Task: estimate the DFT-PBE result for Cd3SeTe2 (I-4m2) (-3.6% uniaxial strain along [100]).
Answer: volume 33.9 Å³/atom

Task: estimate the DFT-PBEsol result for SiSnGe<sub>2</sub>O<sub>8</sub> (No. 65).
Answer: static permittivity 14.7

Task: estimate the DFT-PBE result for TiO2 (P42/nmc) (on the lattice of ZrO2).
Answer: lowest optical phonon at the zone centre (negative if imaginary) -177.4 cm⁻¹, mean electronic relative permittivity 8.889 and long-wavelength refractive index (mean over directions) 2.981
Experiment gives unstrained TiO2 (phase not stated) a refractive index of 2.584 (single crystal). Experiment gives unstrained TiO2 (rutile, P42/mnm) an electronic permittivity of 7 (single crystal, direction not clearly stated).

Task: estimate the DFT-PBEsol result for BaCaMgTeO<sub>6</sub> (No. 216).
Answer: mean electron mass 0.36 m_e

Task: estimate the r2SCAN+D3(BJ) result for In<sub>3</sub>Al<sub>3</sub>N<sub>4</sub>P<sub>2</sub> (No. 156).
Answer: density of states within about 0.4 eV of the Fermi level 0.191 states/eV per atom

Q: What does DFT-r2SCAN give for rock-salt cesium hydride?
A: The volume is 32.5 Å³/atom.
Experiment gives it a volume of 32.40 Å³/atom (diffraction).

Q: What does PBE+D3(BJ) give for W<sub>4</sub>S<sub>3</sub>Se<sub>5</sub> (No. 156) (ordering with P3m1 symmetry, 30% of pairs unlike)?
A: The volume is 18.9 Å³/atom.

Task: estimate the MACE-MPA-0 (machine-learned potential) result for cubic BZO (No. 221) (under uniaxial strain of -2% in the [111] direction).
Answer: volume 15.3 Å³/atom
In the lab, unstrained BaZrO3 (Pm-3m) shows a volume of 14.73 Å³/atom (diffraction).

Q: What does GLLB-SC give for PbCdS<sub>2</sub> (No. 156)?
A: The mean electron mass is 0.47 m_e.

Q: What does DFT-PBE give for Ti2CN (R-3m) (-3% biaxial strain in the (0001) plane, other dimensions held)?
A: The mean distance to the nearest neighbour is 2.092 Å, the shortest distance from N to its first shell of neighbours is 2.089 Å and the longest distance from N to its first shell of neighbours is 2.120 Å.

Task: estimate the DFT-r2SCAN result for AgCuN (No. 194).
Answer: volume 12.8 Å³/atom

Task: estimate the DFT (LDA) result for HfTiGe<sub>2</sub> (No. 11) (same cell size and shape as HfTiSi<sub>2</sub>).
Answer: density of states within about 0.2 eV of the Fermi level 0.242 states/eV per atom